DFT results

Formula, Space group, Case, lab value, Method, Result
CuAu-ordered AgInSe₂, "P4̄m2, No. 115", -, -, r²SCAN, magnetic moment 0.00 μB/atom
Ba₂ClCuO₂, "R3̄m, No. 166", -, -, DD-r²SCANH with spin-orbit coupling, theoretical band gap 5.10 eV
Sr-Mg-Cu compound SrMgCu₄, "F4̄3m, No. 216", (100) slab, -, r²SCAN, work function 3.21 eV
YCu₄Si₂ (yttrium copper silicide), "Cmmm, No. 65", -, -, r²SCAN, root-mean-square Fermi velocity 8.75 10⁵ m/s; plasma frequency along a 5.89 eV; plasma frequency along b 6.72 eV; plasma frequency along c 5.72 eV
Ba₃InN (barium indium nitride), "P4/mbm, No. 127", (201) slab, -, r²SCAN, work function 2.46 eV
La-Ru-Ag compound La₄RuAg, "F4̄3m, No. 216", -, -, r²SCAN+rVV10, volume 28.5 Å³/atom
CsNd₂CuS₄ (cesium neodymium copper sulfide), "Cmcm, No. 63", -, -, HSE06, density 4.85 g/cm³; energy above competing phases -21 meV/atom
KLaCuTe₄ (potassium lanthanum copper telluride), "P4/nmm, No. 129", -, -, r²SCAN+rVV10, shear modulus 18 GPa; Young's modulus 46 GPa
(001) GeHTaY surface, "P4/nmm, No. 129", -, -, r²SCAN+rVV10, work function 4.07 eV
CrB4, Pnnm, -, "CrB4 (Immm): volume 7.48 Å³/atom (293 K, diffraction)", r²SCAN+rVV10, volume 7.3 Å³/atom
Mg2Pd3Au, P21/m, -, -, r²SCAN+rVV10, magnetic moment 0.00 μB/atom
Cu₄Si (copper silicide), "I4/m, No. 87", -, -, r²SCAN, formation energy -0.05 eV/atom
InSiS3, P-31m, -, -, r²SCAN+rVV10, barrier to sliding 1.21 meV/Å²
Ti2CuSb3, P-4m2, face: (1 1 0), -, GGA-PBEsol, surface energy of the lowest termination of (110) 0.92 J/m²; work function of the lowest termination of (110) 4.58 eV
kesterite-type Ag₂GeS₄Zn, -, -, -, r²SCAN, volume 21.5 Å³/atom
VMo2O6, P42/mnm, (211) surface, -, r²SCAN+U+rVV10, surface energy 1.47 J/m2